Computed values

We ran PBE on Zr$_2$Sr$_2$OSe$_5$ in Amm2 and found that its distance from Sr to its farthest first-shell neighbor is 3.783 Å.
We ran SevenNet-l3i5 (machine-learned potential) on trinickel silicide in Pm$\bar{3}$m and found that its polycrystalline longitudinal elastic wave velocity v$_l$ is 6.302 km/s, its speed of sound (shear waves, polycrystal) is 3.159 km/s and its Debye temperature (elastic) is 478.9 K.
When Ga$_2$CaP$_2$ in P6$_3$/mmc (at 2 GPa) is calculated with PBE (remark: without LO-TO splitting), the highest Γ-point phonon frequency is 325 cm-1.
When AuNa$_2$P in Cmcm (uniaxial [001] strain of +1%) is calculated with mBJ, the theoretical band gap is 1.24 eV.
When Hg5Se4Te in I-4m2 (+1% uniaxial strain along [001]) is calculated with LDA, the volume is 29.3 Å³ per atom.
We ran PBEsol on TiNb$_2$HfC$_4$ in C2/m (-1.5% equibiaxial strain in (100)) and found that its density of states within about 0.2 eV of the Fermi energy is 0.319 states/eV per atom, its E$_{strain}$ is 9.594 meV/atom and its avg. in-plane stress (+ = tension) is -9.256 GPa.
We ran PBEsol on ordered W$_{0.5}$Mo$_{0.5}$O$_3$ in P2$_1$ (uniaxial [010] strain of -2.25%) and found that its volume is 13.6 Å³ per atom.
We ran rev-vdW-DF2 on TiSi2O6 in C222 (at 6 GPa) and found that its theoretical minimum direct band gap is 4.373 eV.
We ran PET-OMat-S (machine-learned potential) on NiPtGeSi in Pmn2$_1$ and found that its volume is 14.6 Å³ per atom.
We ran MACE-MPA-0 (machine-learned potential) on Cd$_4$CuAs$_3$ in P$\bar{6}$m2 (remark: doubtful: it relaxed to a cell whose proportions differ from the given one's by over 8%) and found that its volume is 23.8 Å³ per atom.
When Nb$_2$CSn MAX phase is calculated with PBEsol, the density of states within about 0.2 eV of the Fermi energy is 0.435 states/eV per atom.
We ran PBEsol on NbMo2ReS8 in P-6m2 and found that its net spin moment is 0.03 Bohr magnetons per atom.
We ran PBE on CrTa$_2$C$_3$ in Immm (+2% equibiaxial strain in (001)) and found that its density of states within about 0.2 eV of the Fermi energy is 0.272 states/eV per atom, its spin polarization near the Fermi level is -0.65 % and its maximum spin magnetic moment on a single atom is 2.487 Bohr magnetons.
When Ni2Cu3 in C2/m is calculated with r2SCAN, the E$_f$ is 0.04 eV per atom.
When Mg$_3$CO in Cmme (at 16 GPa) is calculated with LDA, the volume is 11.8 Å³ per atom.
We ran PET-MAD-S 1.6 (machine-learned potential) on SnTiZr$_2$S$_8$ in C2/m (+0.8% equibiaxial strain in (100)) and found that its volume is 23.2 Å³ per atom.
When Hf$_2$BiKO$_6$ in I$\bar{4}$2m is calculated with PBEsol, the volume is 13.4 Å³ per atom.
We ran SevenNet-l3i5+D3(BJ) (machine-learned potential) on BiYLi$_2$S$_4$ in C2/m and found that its E$_f$ is -1.43 eV per atom.
When GaAlO$_3$ in R3c (+1.2% equibiaxial strain in (0001)) is calculated with PBE, the hole effective mass (harmonic mean over directions) is 1.674 m_0, the E$_{strain}$ is 4.006 meV/atom and the avg. in-plane stress (+ = tension) is 5.792 GPa.
We ran PBE+D3(BJ) on Si$_2$GeO$_6$ in C222 (+2% equibiaxial strain in (001)) (remark: doubtful) and found that its hole effective mass (harmonic mean over directions) is 2.654 m_0.
In the lab, unstrained GaN (P63mc) shows a highest zone-centre phonon of 692 cm⁻¹ (300 K, inelastic x-ray scattering). When wurtzite GaN in P63mc (+2% biaxial strain in the (0001) plane, other dimensions held) is calculated with PBE (remark: without LO-TO splitting), the highest Γ-point phonon frequency is 632 cm-1.
We ran PBEsol on yttrium tantalate in P$\bar{4}$m2 (at 6 GPa) and found that its volumetric strain is -2.918 %.
In the lab, NaInS2 (R-3m) shows a volume of 20.76 Å³/atom (diffraction). When NaInS2 in R-3m is calculated with PBE, the volume is 21.5 Å³ per atom.
We ran MACE-MPA-0 (machine-learned potential) on lutetium hafnate pyrochlore and found that its lowest zone-center optical phonon frequency (negative if imaginary) is -34.49 cm-1.